| Crystal | Space group | System | Functional | Remark | Computed min. direct gap [eV] | measured |
|---|---|---|---|---|---|---|
| AlB2N3 | Imm2 | (100) surface, 8.2 Å film | PBE | - | 2.652 | - |
| wurtzite BP | P63mc | (11-20) surface, 4.7 Å film | HSEsol | - | 1.471 | BP (F-43m): smallest direct gap = 4.25 eV (film, photo- and electroreflectance) |
| CdTe(110) slab | - | 11.7 Å slab | SCAN | - | 1.503 | bulk CdTe (F-43m): band gap = 1.45 eV (bulk) |
| In2TeSe | R3m | sheet, 1 layer | PBE0@PBE | - | 2.487 | - |
| Sb2OTe2 | #12 | nanosheet, 1L | PBE+D3 | - | 1.081 | - |
| FeTeS | Pmn21 | (100) surface, 9.0 Å film | revTPSS | doubtful: the gap is so narrow that the bands may be crossed or inverted | 0.152 | - |
| 2H-WTe2 | P63/mmc | sheet, 1 layer | vdW-DF-cx | - | 1.094 | - |
| SiO2 | #82 | - | HSE06@PBE | - | 7.469 | SiO2 (P42/mnm): optical gap = 8.75 eV (single crystal, 290 K, optical absorption threshold) |
| Ge2N2O | Cmc21 | (010) surface, 11.7 Å film | LDA | - | 1.680 | - |
| KAuS | #63 | - | HSE06@PBE | - | 3.165 | - |
| ordered Mg0.25Zn0.75O(11-20) slab | #160 | 4.8 Å slab | LDA | - | 1.784 | Mg0.25Zn0.75O (alloy, P63mc): band gap = 3.83 eV (film, optical absorption) |
| beta-InSe | - | - | r2SCAN+rVV10 | - | 0.831 | band gap = 1.28 eV |
| BiSbS3 | #160 | nanosheet, 3-layer | PBE+D3 | - | 0.514 | - |
| ordered Cd0.5Zn0.5Te | - | (11-20)-cut slab, film thickness ~9 Å, {110}-oriented with respect to the parent cubic axes, S in place of the outermost Te | HSE06@PBE | - | 2.152 | - |
| ordered In0.375Ga0.625Se | #8 | - | PBE0@PBE | - | 1.764 | - |
| GaAs | - | (110)-cut slab, ca. 8 Å thick | HSE06@PBE | - | 1.969 | - |
| TlGaSeTe | #160 | - | HSEsol | - | 0.417 | - |
| RbO3Br | #160 | - | PBE0@PBE | doubtful: the step to a band edge, which was taken from another method's bands, may not hold here | 6.297 | - |
| ordered In0.5Ga0.5N(010) slab | #8 | 8.4 Å slab | r2SCAN+D3(BJ)-ATM | - | 1.091 | In0.5Ga0.5N (alloy, wurtzite, P63mc): band gap = 1.75 eV (film, 295 K, optical absorption) |
| Cs2FI | P4/mbm | - | HSE06 | - | 4.263 | - |
| Sr2PdO3(001) slab | #71 | 6.4 Å slab | HSE06@PBE | - | 2.141 | - |
| CdSb(010) slab | #61 | 12.4 Å slab | vdW-DF-cx | - | 0.716 | - |
| Si3C5 | #8 | - | HSE06@PBE | doubtful: the step to a band edge, which was taken from another method's bands, may not hold here | 1.139 | - |
| InSb(110) slab | - | 11.5 Å slab | PBEsol | - | 0.596 | bulk InSb (zincblende, F-43m): band gap = 0.18 eV (298 K) |
| Na2ThF6(10-10) slab | #189 | 15.6 Å slab | HSE06 | - | 8.619 | - |
| CdHg4ZnSe6 | Cm | (010) surface, 6.4 Å film | PBE+D3(BJ) | - | 1.339 | - |
| high-pressure rhombohedral KO3Cl | - | - | HSE06@PBE | - | 6.725 | KO3Cl (P21/m): band gap = 8.0 eV (reflection and photoemission yield spectra) |
| wurtzite ZnSe(11-20) slab | - | 6.0 Å slab | HSE06@PBE | - | 3.317 | bulk ZnSe (wurtzite, P63mc): band gap = 2.8 eV (300 K, direct) |
| CuPt-ordered In0.5Ga0.5P | #160 | - | HSE06@PBE | - | 1.212 | band gap = 1.85 eV (CuPt-ordered, 298 K, ordered alloy, smallest gap observed) |
| marshite (CuI) | - | - | PBE | - | 0.875 | band gap = 2.95 eV |
| Ga2GeSiO7 | Cm | (010) surface, 8.2 Å film | HSE06@PBE | - | 4.769 | - |
| delta-H4NBr(110) slab | - | 5.6 Å slab | PBE+D3(BJ) | - | 3.782 | - |